| crystal | space group | system | functional | remark | result | experiment |
|---|---|---|---|---|---|---|
| LuAu2 | I4/mmm | - | rev-vdW-DF2 | - | formation energy -0.88 eV/atom | - |
| cubic perovskite rubidium cobalt trifluoride | - | - | BEEF-vdW | - | spin moment of cobalt 2.57 Bohr magnetons | RbCoF3 (phase not stated): ordered moment = 3 μB (for Co, 4.2 K) |
| rock-salt CaSe | Fm-3m | - | LDA | - | modulus of elasticity in shear (isotropic) 37.9 GPa; isotropic Young's modulus 93.1 GPa; polycrystalline Poisson's ratio ν 0.229; elastic modulus C11 133 GPa; elastic modulus C12 19.5 GPa; elastic modulus C13 19.5 GPa | - |
| cobalt titanium trioxide | R-3 | DFT+U geometry obtained with the r2SCAN functional | PBE0 | - | calculated VBM–CBM gap 4.45 eV | band gap = 2.28 eV |
| lawrencite (iron dichloride) | - | - | BLYP | it relaxed far from the starting structure | length of lattice vector a 3.638 angstrom; length of lattice vector c 31.166 angstrom | a = 3.579 Å (CdCl2 type) |
| chalcopyrite copper indium selenide | - | - | PBE | - | elastic modulus C33 71.2 GPa; elastic modulus C44 30.5 GPa; elastic modulus C66 30.4 GPa | - |
| wolframite-type magnesium wolframate | P2/c | - | BEEF-vdW | - | length of lattice vector a 4.747 angstrom; b 5.780 angstrom; length of lattice vector c 4.985 angstrom; β 90.56 ° | a = 4.689, b = 5.675, c = 4.929 Å (on the paper's own axes) |
| BiTeI | P3m1 | - | revPBE+D3 | - | highest phonon frequency as q → 0 including the nonanalytic term 157 cm^-1 | - |
| lillianite Bi₂Pb₃S₆ | - | - | PBE+D3 | - | incompressibility 54 GPa | - |
| full-Heusler GeRu₂V | - | - | PBE0 | - | calculated VBM–CBM gap 0.58 eV | - |
| AlCTa₂ MAX phase | P6₃/mmc | - | revPBE | - | elastic modulus C33 319 GPa; elastic modulus C44 148 GPa; elastic modulus C66 110 GPa | - |
| Ba₂BiInS₅ | Cmc2₁ | - | PBE0 | - | V/N 27.6 Å³/atom | volume = 27.36 Å³/atom (293 K, diffraction) |
| lanthanum nickel dicarbide | Amm2 | - | MS2 | - | V/N 13.7 Å³/atom | - |
| 2H-stannic sulfide | P-3m1 | - | AM05 | it relaxed far from the starting structure; from a calculation that gave no moduli | elastic modulus C11 73.1 GPa; elastic modulus C12 18.1 GPa; elastic modulus C13 0.6 GPa; elastic modulus C33 0.3 GPa; elastic modulus C44 0.2 GPa; elastic modulus C66 27.5 GPa | C33 = 39 GPa (2H (also labelled 1T), trigonal berndtite, single crystal, 295 K, rho*v_L^2 from time-domain Brillouin scattering velocity) |
| diamond cubic Si | Fd-3m | - | r2SCAN0 | without LO-TO splitting | highest-frequency Γ mode without LO–TO splitting 537 cm^-1 | highest zone-centre phonon = 520 cm⁻¹ (Raman scattering) |
| orthoferrite SmFeO3 | Pnma | on the r2SCAN+U structure | r2SCAN with its own U and V | 4f moments left out | spin moment of iron 4.01 Bohr magnetons | ordered moment = 3.692 μB (single crystal, for Fe, single-crystal neutron diffraction at 300 K) |
| perovskite barium zirconium trisulfide | - | - | B3LYP | - | formation energy -2.12 eV/atom | - |
| C₂CeNi | Amm2 | - | r2SCAN+rVV10 | in its own antiferromagnetic order | magnetization M 0.00 μ_B/atom | - |
| Ba₂GdInTe₅ | Cmc2₁ | - | B3LYP | - | calculated VBM–CBM gap 1.83 eV | - |
| NiSi₃Y | Cmmm | - | r2SCAN+D4 | - | V/N 16.1 Å³/atom | NiSi3Y (Amm2): volume = 16.59 Å³/atom (diffraction) |
| rock-salt AgBr | Fm-3m | - | r2SCANh | without LO-TO splitting | highest-frequency Γ mode without LO–TO splitting 81 cm^-1 | highest zone-centre phonon = 85 cm⁻¹ (25 K, far-infrared reflection) |
| CsOs2O6 | Fd-3m | - | BEEF-vdW | - | length of lattice vector a 10.287 angstrom | a = 10.149 Å (β-pyrochlore) |
| chalcopyrite CdSnAs2 | I-42d | - | r2SCAN0 | - | Θ_D 249 K | Debye temperature = 234 K (from lattice thermal conductivity and specific heat near 4 K) |
| CdCl2-type nickelous iodide | - | - | PBE+U | - | electronic dielectric constant 4.90 | - |
| rock-salt SrSe | Fm-3m | - | revPBE | - | electronic dielectric constant 5.02 | electronic permittivity = 4.9 (rock-salt) |
| geikielite (MgTiO3) | R-3 | - | r2SCAN | - | length of lattice vector a 5.049 angstrom; length of lattice vector c 13.859 angstrom | a = 5.086 Å (geikielite) |
| As₂Br₃Cd₄ | Pa-3 | - | HSE06 | - | calculated smallest direct band-gap energy E_g,dir 1.82 eV | - |
| orthorhombic barium diiodide | - | - | vdW-DF-cx | - | calculated smallest direct band-gap energy E_g,dir 3.18 eV | - |
| Ba₂ClCsS₄Sn | P2₁/c | - | r2SCAN+D4 | - | calculated VBM–CBM gap 3.15 eV | Ba2ClCsS4Sn (α, monoclinic): band gap = 2.6 eV |
| CdCsInTe₃ | C2/c | - | vdW-DF2 | - | length of lattice vector a 13.139 angstrom; b 13.139 angstrom; length of lattice vector c 25.347 angstrom; β 97.45 ° | - |
| skutterudite cobalt triantimonide | - | - | r2SCAN0 | - | elastic modulus C33 215 GPa; elastic modulus C44 64.7 GPa; elastic modulus C66 64.7 GPa | - |
| orthorhombic FeLuO₃ | Pnma | - | PBE0 | - | calculated smallest direct band-gap energy E_g,dir 4.46 eV | optical gap = 2.06 eV (orthorhombic perovskite, powder, UV-visible absorbance) |